DFT results

| compound | symmetry | system | measured | functional | remark | cell volume per atom [Å³ per atom] |
|---|---|---|---|---|---|---|
| Ru8Si | No. 139 | - | - | MACE-MPA-0 (machine-learned potential) | - | 14 |
| ordered WSi1.5Ge0.5 | No. 38 | - | - | DFT (PBEsol) | - | 14 |
| SrLaRu2Ge2 | P4mm | - | - | OFR2 | - | 22 |
| IrGe | P213 | - | IrGe (Pnma): volume = 15.37 Å³/atom (diffraction) | DFT (PBEsol) | - | 14 |
| CoCuAgAl3 | No. 139 | - | - | r2SCAN meta-GGA | - | 13 |
| Tl2Se | P-3m1 | - | - | DFT-LDA | doubtful: it relaxed to a cell whose proportions differ from the given one's by over 8% | 29 |
| indium monosulfide | No. 164 | - | InS (Pnnm): volume = 23.29 Å³/atom (diffraction) | HSE06+D3 | - | 27 |
| SrTaNO2 | No. 46 | -1.5% (001) biaxial strain | - | HSE06 hybrid DFT | - | 13 |
| Sr2MgTe3 | No. 164 | ordering with P-3m1 symmetry, 17% of pairs unlike | - | DFT (PBEsol) | - | 33 |
| Sr2ZrIrO6 | No. 12 | 4 GPa | - | r2SCAN meta-GGA | - | 13 |
| theta-tantalum mononitride | No. 187 | -3.6% (10-10) biaxial strain | unstrained TaN (P-6m2): volume = 10.78 Å³/atom (diffraction) | vdW-DF3-opt2 | - | 10 |
| ordered Sn0.5Si0.5O2 | No. 149 | ordering with P312 symmetry, 12% of pairs unlike | - | MACE-MPA-0+D3(BJ) (machine-learned potential) | - | 20 |
| LaLuPBi | No. 160 | - | - | DFT (PBEsol) | - | 27 |
| RbGaHf2O6 | P4/mmm | at 5 GPa | - | PET-MAD-S 1.6 (machine-learned potential) | - | 14 |
| CsKPdSi2 | P-6m2 | - | - | HSE12 | - | 42 |
| Zn2Cd3SSe4 | No. 44 | - | - | DFT (PBEsol) | - | 25 |
| LaCo | No. 194 | +0.5% (0001) biaxial strain | - | DFT-LDA | - | 21 |
| Sr2NiPdSe4 | No. 12 | - | - | PET-OMat-S (machine-learned potential) | - | 26 |
| argyrodite Li6PO5Cl | - | - | - | BEEF-vdW | - | 11 |
| CrRu2Pt6 | No. 12 | - | - | DFT (PBEsol) | not the ground state | 14 |
| Cs2AuH5 | No. 107 | -3% (001) biaxial strain | - | MS2 | - | 22 |
| Rb2Pb2AsP | No. 160 | - | - | SevenNet-l3i5 (machine-learned potential) | - | 37 |
| CeAu2Ga2 | No. 139 | - | - | PET-OMat-S (machine-learned potential) | - | 21 |
| Ag2Zn5Al | No. 55 | - | - | DFT (PBEsol) | - | 15 |
| Mg4Sn3S7 | No. 44 | 1 GPa | - | r2SCAN meta-GGA | - | 21 |
| HfScRu | No. 47 | - | - | r²SCAN-L | - | 19 |
| Cs2SiF2Br2Cl2 | No. 69 | - | - | r2SCAN meta-GGA | - | 30 |
| C26H12Br4FeO2S12 | No. 15 | -1% (001) biaxial strain | unstrained C26H12Br4FeO2S12 (C2/c): volume = 15.47 Å³/atom (296 K, diffraction) | rVV10 | - | 15 |
| Li4TiS4 | No. 121 | - | - | HSE06 hybrid DFT | - | 20 |
| In3GaAl3As7 | R3m | - | - | PET-OMAD-S+D3(BJ) (machine-learned potential) | - | 24 |
| alpha-mercuric sulfide | - | +1.5% (11-20) biaxial strain | unstrained HgS (P3221): volume = 23.55 Å³/atom (diffraction) | r²SCAN+D3(BJ) | - | 25 |
| Sr2LuFeO6 | No. 225 | +2% (001) biaxial strain | - | r2SCAN meta-GGA | not the ground state | 13 |